## Hf3VO8 (R-3m)
PET-OMat-S (machine-learned potential) results
cell volume per atom: 10.5 Å³/atom

## SnGe3Se3Te (Pm)
r2SCAN+rVV10 results
cell volume per atom: 25.9 Å³/atom

## Al3Mo3NbTi (Pmm2)
PET-OMat-S (machine-learned potential) results
cell volume per atom: 15.9 Å³/atom

## BaO12Sc2Te4 (P-1)
DFT-PBEsol results
cell volume per atom: 16.5 Å³/atom

## bcc vanadium metal, +2% biaxial strain in the (111) plane
AM05 results
cell volume per atom: 13.0 Å³/atom
experiment: unstrained V (Im-3m): volume = 13.85 Å³/atom (300 K, diffraction)

## C8Nb3Si5 (P3m1), +1.2% uniaxial strain along [1-100]
DFT-r2SCAN results
cell volume per atom: 11.9 Å³/atom

## AgHf3Mn2 (P4/mmm), at 5 GPa
DFT-HSE06 results
cell volume per atom: 16.6 Å³/atom

## Al12CoNi (P-1), +1.2% uniaxial strain along [001]
PET-OMAD-S (machine-learned potential) results
cell volume per atom: 15.2 Å³/atom